DFT results

According to r2SCAN, CoPdGeSi3 in R3m, #160 has a calculated bandgap energy of 0.0 eV. According to HISS, orthorhombic Mo2C has a calculated bandgap energy of 0.0 eV. When Mo2C (Pbcn) is measured, the band gap is 0 eV (alpha-Mo2C, orthorhombic, a metal, no gap). According to LDA, Ge3PO4F3 in R3 has a calculated bandgap energy of 4.2 eV. According to M11, CaBi2O6 in P-31m, #162 has a calculated bandgap energy of 7.5 eV. At the PBEsol level, beta-Nb2C in P-31m (-2% uniaxial strain along [11-20]) shows a calculated bandgap energy of 0.0 eV. In the lab, unstrained NbC0.5 (alloy, orthorhombic) shows a band gap of 0 eV (a metal, no gap). According to r2SCAN-L, Mg4PtCu3 in P4/mmm, #123 has a calculated bandgap energy of 0.0 eV. According to HSE12s, MoOs3 in Pmmn, #59 (+1.5% biaxial strain in the (100) plane, other dimensions held) has a calculated bandgap energy of 0.0 eV. At the PBEsol level, ordered HgSe0.5Te0.5 in I2_12_12_1, #24 shows a calculated bandgap energy of 0.0 eV. At the HSE06 level, GaAsAl4N2P4 in Cm, #8 shows a calculated bandgap energy of 1.5 eV. At the r2SCAN+rVV10 level, r-BN shows a calculated bandgap energy of 4.6 eV. When it is measured, the optical gap is 5.95 eV (3-layer polytype, 8 K, micro-photoluminescence). According to r2SCAN+rVV10, Pd2Ni in P-3m1, #164 has a calculated bandgap energy of 0.0 eV. At the HSE06 level, Zn2Sn2BiAsSb2 in P1, #1 (remark: doubtful) shows a calculated bandgap energy of 0.2 eV. At the HSE06 level, B3AsSb2 in Cm, #8 shows a calculated bandgap energy of 0.0 eV. At the PBEsol level, Ta3SnO8 in P2, #3 shows a calculated bandgap energy of 0.0 eV. At the HSE06 level, Pb2CdSSe2 in I4mm, #107 (-0.8% biaxial strain in the (001) plane) shows a calculated bandgap energy of 0.4 eV. According to HSE06, CsBe4As2P in C2/m, #12 has a calculated bandgap energy of 0.6 eV.